First-principles data

W (Im-3m), -1% uniaxial strain along [110] by GFN1-xTB (tight binding) → atomic volume 17.0 Å³ per atom [expt.: unstrained W (Im-3m): volume 15.85 Å³/atom (diffraction)]